crystal  space group  case  method  result  measured
ordered K0.5Rb0.5AgO2  Amm2, orthorhombic  at 5 GPa  HSE06  calculated VBM–CBM gap 2.3 eV  -
silver scandium sulfide (AgScS2)  P-4m2, tetragonal  -  BEEF-vdW  second-order elastic constant C13 44.02 GPa; second-order elastic constant C33 54.68 GPa; second-order elastic constant C44 10.92 GPa; Poisson's ratio from the Hill-averaged bulk and shear moduli 0.407; longitudinal wave velocity of the polycrystalline aggregate 4.210 km s⁻¹; S-wave velocity of the polycrystalline material 1.664 km s⁻¹  -
Nb-Mo compound Nb3Mo5  C2, monoclinic  -  r2SCAN  mass density 9.586 g/cm^3; average nearest-neighbor distance ⟨d_NN⟩ 2.749 Å; unit cell dimension a 5.533 Å; b lattice parameter 9.098 Å; c-axis lattice parameter 5.531 Å; angle between the a and c axes of the conventional cell 109.3 degrees  -
δ-GaSe  P63mc  +2% uniaxial strain along [1-100]  rVV10  calculated VBM–CBM gap 0.2 eV  GaSe (P63mc): band gap 3.0 eV (film, 2 layers, 77 K, scanning tunnelling spectroscopy)